cubic CoCuNiRu (F-43m)
functional: PBEsol
density: 10.01 g/cm³
mean distance to the nearest neighbour: 2.478 Å
lattice constant a: 5.722 Å
mean distance from the Cu site to its 8 nearest neighbours: 2.478 Å

rhombohedral Al$_{2}$C$_{3}$Zr$_{5}$ (R-3m), +0.5% biaxial strain in the (0001) plane
functional: PET-MAD-S 1.6 (machine-learned potential)
volume: 16.7 Å³ per atom

trigonal ordered Cd$_{0.5}$Hg$_{0.5}$S$_{0.75}$Te$_{0.25}$ (P3m1)
functional: MACE-MPA-0 (machine-learned potential)
shear modulus (Hill average): 13.71 GPa
Young's modulus (Hill average): 37.04 GPa
elastic constant C11: 59.85 GPa
elastic constant C12: 34.24 GPa
elastic constant C13: 27.91 GPa
elastic constant C33: 72.50 GPa

orthorhombic CsHf$_{2}$O$_{6}$Sc (Amm2)
functional: r2SCAN
density: 7.399 g/cm³
mean distance to the nearest neighbour: 2.105 Å
lattice constant a: 8.161 Å
lattice constant b: 5.762 Å
lattice constant c: 6.021 Å
mean distance from the Cs site to its 20 nearest neighbours: 3.293 Å

cubic ordered Sn$_{0.125}$Ge$_{0.875}$ (P-43m)
functional: GFN1-xTB (tight binding)
density of states within about 0.2 eV of the Fermi level: 0.044 states/eV per atom

h-BN-type MgO, +2.25% uniaxial strain along [0001], other dimensions held
functional: HSE06@PBE
calculated band gap: 4.70 eV
measured: unstrained MgO (Fm-3m): band gap = 7.8 eV

orthorhombic CN$_{3}$Ti$_{4}$ (Cmmm), -1% biaxial strain in the (100) plane
functional: SevenNet-l3i5 (machine-learned potential)
energy relative to the unstrained cell: 3.311 meV/atom
mean in-plane stress, positive in tension: -5.502 GPa

Ag2CuIn (P3m1), +1.5% biaxial strain in the (0001) plane, other dimensions held
functional: rev-vdW-DF2
remark: doubtful: the k-mesh, or the interpolation on it, may be too coarse
density of states within about 0.2 eV of the Fermi level: 0.308 states/eV per atom

tetragonal Ba$_{2}$O$_{6}$ScTa (P4/mmm), P4/mmm order with 67% unlike pairs
functional: PBE
formation energy: -3.15 eV per atom

tetragonal BaLi$_{2}$Se$_{4}$Sn (P-42c)
functional: LAK
remark: doubtful: it includes the strain energy of another functional's geometry
energy relative to the I-42m order: 168.2 meV/atom

CoMnAs2 (Pmn21), at 16 GPa
functional: LDA
magnetic moment: 0.18 μB per atom

Al4TeSe2S (P3m1)
functional: PBE+D3(BJ)
hole mass (harmonic mean over directions): 0.314 m_e
shear modulus (Hill average): 18.44 GPa
Young's modulus (Hill average): 46.01 GPa
elastic constant C11: 90.30 GPa
elastic constant C12: 23.58 GPa

ReVS₄, sheet, isotropic in-plane strain of -2%
functional: PBEsol
remark: doubtful
hole mass (harmonic mean over directions): 0.869 m_e

zinc-blende BiIn
functional: PBEsol
shear modulus (Hill average): 13.98 GPa
Young's modulus (Hill average): 37.10 GPa

rhombohedral InO$_{3}$Y (R32)
functional: r2SCAN
formation energy: -2.80 eV per atom

rhombohedral ordered Ge$_{0.9}$Si$_{0.1}$ (R3m), -3.6% biaxial strain in the (0001) plane
functional: PET-OMAD-S (machine-learned potential)
energy relative to the unstrained cell: 29.39 meV/atom
mean in-plane stress, positive in tension: -6.051 GPa

rhombohedral KNbS$_{3}$ (R3m)
functional: mBJ
hole mass (harmonic mean over directions): 0.782 m_e

tetragonal O$_{6}$SrTi$_{3}$ (P4/mmm)
functional: MACE-MPA-0 (machine-learned potential)
volume: 11.9 Å³ per atom

hexagonal Al$_{3}$Co$_{2}$Cu$_{3}$ (P-6m2)
functional: PBE
magnetic moment: 0.02 μB per atom

cubic AuIn$_{2}$ (Fm-3m)
functional: PBE
volume: 25.0 Å³ per atom
measured: volume = 22.91 Å³/atom (diffraction)

SnCl4 (P2/c)
functional: LDA
calculated band gap: 2.11 eV

monoclinic CoPd$_{3}$ (C2/c)
functional: r2SCAN
density of states within about 0.2 eV of the Fermi level: 0.713 states/eV per atom
spin polarisation near the Fermi level: -60.37 %
largest spin moment on one atom: 2.283 μB
measured: CoPd3 (alloy, Fm-3m): ordered moment = 2 μB (for Co, neutron diffuse scattering)

Zr2S3Se (P3m1)
functional: PBE+D3(BJ)
volume: 22.3 Å³ per atom

orthorhombic O$_{2}$V (Pnma)
functional: PBE
volume: 16.0 Å³ per atom
measured: O2V (P21/c): volume = 9.84 Å³/atom (diffraction)